We ran WC on Sc2BN3 (space group P3m1) and found that its orientationally averaged effective hole mass (harmonic average) is 1.833 mₑ.
We ran DFT (PBE) on AgCu2Sb2 (space group P-3m1, no. 164) (at 2 GPa) and found that its unit-cell edge length a is 3.182 angstrom, its unit-cell edge length c is 22.03 angstrom, its ρ is 8.229 g/cm^3, its ⟨d_NN⟩ is 2.731 angstrom and its mean distance d_avg of the 12 nearest atoms from the Cu site is 2.975 angstrom.
When PbAl2HfO6 (space group P4/mmm) is calculated with DFT (PBE), the Voigt–Reuss–Hill shear modulus is 117.7 GPa, the VRH-averaged elastic modulus E is 293.2 GPa, the second-order elastic constant C11 is 327.4 GPa, the second-order elastic constant C12 is 151.9 GPa and the second-order elastic constant C13 is 114.7 GPa.
When CdGeHfMgO6 (space group R3, no. 146) is calculated with DFT (r2SCAN), the unit-cell edge length a is 5.232 angstrom, the unit-cell edge length c is 13.95 angstrom, the ρ is 7.289 g/cm^3 and the ⟨d_NN⟩ is 1.966 angstrom.
We ran rSCAN on delta-tantalum mononitride (space group Fm-3m, no. 225) (remark: doubtful) and found that its avg. Fermi velocity v_F is 10.68 10⁵ m/s.
When ordered Ba0.5Sr0.5HfO3 (space group P4/mmm, no. 123) (-1.2% uniaxial strain along [110]) is calculated with DFT (PBEsol), the unit-cell edge length a is 5.801 angstrom, the unit-cell edge length c is 4.142 angstrom, the ρ is 8.077 g/cm^3, the ⟨d_NN⟩ is 2.201 angstrom, the shortest Sr–neighbor distance in the first coordination shell is 2.738 angstrom and the maximum distance from Sr to its first-shell neighbors is 3.068 angstrom.
When a two-dimensional (2D) nanosheet of tungsten disulphide (+4.8% biaxial strain in its plane) is calculated with DFT-LDA, the electron affinity (EA) is 4.78 eV.
We ran PBE+U on Al3CrO6 (space group R3, no. 146) (at 6 GPa) and found that its largest atomic spin magnetic moment is 2.827 μB.
We ran PBE+D3 on Ag2InMg (space group Fm-3m, no. 225) (-3% uniaxial strain along [111]) and found that its cell volume per atom is 19.0 Å^3/atom.
When Cu3Au-type Cu3Pd (started as Pm-3m) is calculated with DFT (PBE), the cell volume per atom is 12.9 Å^3/atom. In experiments on it, the volume is 12.56 Å³/atom (diffraction).
We ran PW91 on B1 magnesia (+0.75% uniaxial strain along [110]) and found that its conduction-band effective mass is 0.34 mₑ.
We ran PBE0@PBE on C2PbSi (space group R3m, no. 160) and found that its calculated band-gap energy is 1.96 eV.
When WMn2Al (space group Fm-3m) is calculated with DFT (PBE), the magnetization M is 0.25 μB/atom.
We ran MACE-MPA-0 (machine-learned potential) on MoN2Nb (space group P-6m2, no. 187) and found that its ΔE_f is -0.62 eV per atom.
When Ga2Mg3Pt3 (space group Pmm2, no. 25) is calculated with DFT (PBE), the cell volume per atom is 16.4 Å^3/atom.
When ordered GaSb0.2As0.8 (space group R3m, no. 160) is calculated with DFT (PBE), the ΔE_f is -0.29 eV per atom.